Simulation summary

With r2SCAN+D3(BJ), we obtain for Zr2SnS5Se in P3m1 a ΔH_f of -1.40 eV/atom.

With DFT-PBEsol, we obtain for MoWSe₆ in P4/n (remark: doubtful: it relaxed to a cell whose proportions differ from the given one's by over 8%) a ΔH_f of -0.10 eV/atom.

Calculations on LaCu₃Al₂ in P6/mmm with rev-vdW-DF2 yield a ΔH_f of -0.31 eV/atom.

Calculations on Sr4Te3 in R-3m with r2SCAN-L yield a ΔH_f of -1.62 eV/atom.

Calculations on Sn₄Ge₃Si₃ in R3m with PBEsol+SOC (remark: doubtful: it includes the strain energy of another functional's geometry) yield a ΔH_f of 0.13 eV/atom.

With DFT-PBEsol, we obtain for Zr₂GaBi₃ in P4̄m2 a ΔH_f of -0.39 eV/atom.

With DFT-HSE06, we obtain for Sr₄SnS₅ in R3̄m a ΔH_f of -1.92 eV/atom.

Calculations on SbAlF6 in R-3 with WC yield a ΔH_f of -2.87 eV/atom.

With DFT-PBEsol, we obtain for HfNb3Sn2 in Amm2 (remark: doubtful: it relaxed to a cell whose proportions differ from the given one's by over 8%) a ΔH_f of -0.23 eV/atom.

Calculations on Zr₄SnC₂As in P6̄m2 with SG4 yield a ΔH_f of -1.01 eV/atom.

Calculations on TaAuAl in P6₃/mmc with SevenNet-l3i5 (machine-learned potential) yield a ΔH_f of -0.28 eV/atom.

With DFT (LDA), we obtain for SbSeBr in R3m a ΔH_f of -0.55 eV/atom.

Calculations on Fr₂AgBiBr₂Cl₄ in I4/mmm with DFT-r2SCAN yield a ΔH_f of -1.51 eV/atom.

Calculations on ZrVNb₂N₄ in Pmm2 with DFT-PBEsol yield a ΔH_f of -1.36 eV/atom.

With PET-OMat-S (machine-learned potential), we obtain for Na2Pt3Se4 in Fmmm (remark: doubtful: it relaxed to a cell whose proportions differ from the given one's by over 8%) a ΔH_f of -0.54 eV/atom.

With AM05, we obtain for Mg3RhAg2 in P4/mmm a ΔH_f of -0.30 eV/atom.

Calculations on BaCu₂SiS₄ in I4̄2m with rSCAN (remark: doubtful: it includes the strain energy of another functional's geometry) yield a ΔH_f of -1.04 eV/atom.

Calculations on InGa2Al2P5 in I-4m2 with PET-OMat-S (machine-learned potential) yield a ΔH_f of -0.45 eV/atom.

Experiment gives Pt3Mg (Pm-3m) a formation enthalpy of -178 kJ/mol (powder, 298 K, solution calorimetry in tin). Calculations on Pt₃Mg in Cmmm with r2SCAN-L yield a ΔH_f of -0.54 eV/atom.

Calculations on antiperovskite Er₃InC with DFT-r2SCAN (remark: not the ground state) yield a ΔH_f of -0.90 eV/atom.

Calculations on BaAgAl₃ in I4mm with vdW-DF-C09 (remark: doubtful: it includes the strain energy of another functional's geometry) yield a ΔH_f of -0.32 eV/atom.

With OFR2, we obtain for ScAgSn in F4̄3m a ΔH_f of -0.48 eV/atom.

Calculations on ZrCuGe in P6̄2m with DFT-PBEsol yield a ΔH_f of -0.60 eV/atom.

With PET-OMat-S (machine-learned potential), we obtain for Ga₃AlPSb₃ in Cm a ΔH_f of -0.19 eV/atom.